DFT results

compound; symmetry; case; theory; remark; result; lab value
argutite (GeO2); -; at 5 GPa; GW (G₀W₀@LDA); -; calculated E_gap 3.99 eV; GeO2 (rutile, P42/mnm) at ambient pressure: optical gap 5.35 eV (direct-allowed transition)
GaAlO3; Cm; -; DFT (PBEsol); -; volume per atom 10.0 A^3/atom; -
SbI2; -; two-dimensional structure; DFT (LDA); -; density of states within about 0.2 eV of the Fermi energy 0.434 states/eV per atom; -
orthorhombic TiGeSi; Fdd2, no. 43; -0.8% biaxial strain in the (001) plane; DFT (PBE); -; volume per atom 15.0 A^3/atom; -
trigonal ordered Mg0.5Zn0.5O; P3m1, no. 156; -1% biaxial strain in the (0001) plane; rigid-ion Morse (force field); without LO-TO splitting; top zone-centre optical mode 646 cm^-1; -
orthorhombic MnO2; Pnnm, no. 58; -; HSE03; -; maximum atom-resolved spin moment 2.835 μB; MnO2 (P42/mnm): ordered moment 2.34 μB (for Mn)
trigonal AlB3N3As; P3m1, no. 156; -; GFN1-xTB (tight binding); -; density of states within about 0.2 eV of the Fermi energy 0.264 states/eV per atom; -
TiIr3Si3Ge; Pm; -; DFT (PBE); -; volume per atom 15.3 A^3/atom; -
cubic Ba2CoMoO6; Fm-3m, no. 225; -2% biaxial strain in the (001) plane; DFT (PBEsol); -; "density of states within about 0.2 eV of the Fermi energy 0.405 states/eV per atom; electron spin polarization in an energy window around EF -96.36 %; maximum atom-resolved spin moment 2.543 μB; elastic strain energy 7.385 meV per atom; half-trace of the in-plane stress tensor (compression negative) -4.632 GPa"; unstrained Ba2CoMoO6 (Fm-3m): ordered moment 2 μB (for Co, 4 K, neutron diffraction)
InGaTe2; I4/mcm; +2.4% uniaxial strain along [001], other dimensions held; DFT (PBEsol); -; "elastic strain energy 3.459 meV per atom; axial stress under uniaxial loading (tensile positive) 1.640 GPa"; -
orthorhombic GeSi2; Imm2, no. 44; -; Tersoff (force field); -; volume per atom 20.8 A^3/atom; -
hexagonal PdNiGe; P63/mmc, no. 194; -; DFT (PBEsol); -; "mass per unit volume 9.938 g cm⁻³; average nearest-neighbor distance ⟨dNN⟩ 2.484 angstrom; lattice constant a 4.186 angstrom; c-axis lattice parameter 5.235 angstrom; average Pd-site bond length (11 nearest neighbors) 2.634 angstrom"; PdNiGe (PbFCl type, P4/nmm): density 9.74 g/cm³ (X-ray density, X-ray diffraction)